DFT results

Calculations on WTi4 [C2/m] with LDA yield a calculated band gap of 0.00 eV. Calculations on Pb2HfTiO6 [P4/mmm, tetragonal] (P4/mmm order with 33% unlike pairs) with HSE06 yield a calculated band gap of 2.90 eV. Calculations on In3BN3P [Cm] with TPSS yield a calculated band gap of 0.00 eV. With AM05, we obtain for CaGaAl [P63/mmc, hexagonal] a calculated band gap of 0.00 eV. With AM05, we obtain for titanium [R-3m, rhombohedral] (+1.6% uniaxial strain along [1-100]) a calculated band gap of 0.00 eV. In experiments on unstrained Ti (hexagonal), the band gap is 0 eV (a metal, no gap). With rev-vdW-DF2, we obtain for Zr3Rh2PdAlIn2 [Amm2, orthorhombic] (-2% biaxial strain in the (001) plane) a calculated band gap of 0.00 eV. Calculations on neon [Fm-3m, cubic] with DD-r2SCANH yield a calculated band gap of 22.73 eV. When Ne (Fm-3m) is measured, the band gap is 21.58 eV (at an unstated temperature, by optical transmission, on a film). Calculations on Ba2Cu2AsSbF2 [P4mm, tetragonal] (+2.4% biaxial strain in the (001) plane, other dimensions held) with HSE06 yield a calculated band gap of 0.00 eV. With r2SCAN+SOC, we obtain for HfTi3O8 [P422] (on the lattice of HfZr3O8) a calculated band gap of 2.05 eV. With PBEsol+DMFT, we obtain for A15 V3Al (+0.5% biaxial strain in the (001) plane) a calculated band gap of 0.00 eV. In experiments on unstrained V3Al (A15, Pm-3n), the band gap is 0 eV (a metal, no gap). Calculations on SnSTe [P2/m, monoclinic] with PBEsol yield a calculated band gap of 0.00 eV. With mTASK, we obtain for ScGaNb2O8 [P-1, triclinic] a calculated band gap of 4.52 eV. Calculations on PdPtNi6 [P-6m2, hexagonal] (spins ferromagnetic) with LDA yield a calculated band gap of 0.00 eV. Calculations on TiNbSe2Te2 [P3m1, trigonal] with rev-vdW-DF2 yield a calculated band gap of 0.00 eV. With WC, we obtain for PdIn [Pm-3m, cubic] (+1.5% biaxial strain in the (111) plane) a calculated band gap of 0.00 eV. When unstrained PdIn (B2, Pm-3m) is measured, the band gap is 0 eV (a metal, no gap). With AM05, we obtain for Zn3SeTe2 [C222, orthorhombic] (+1.5% biaxial strain in the (001) plane) (remark: doubtful: the gap is so narrow that the bands may be crossed or inverted) a calculated band gap of 0.06 eV.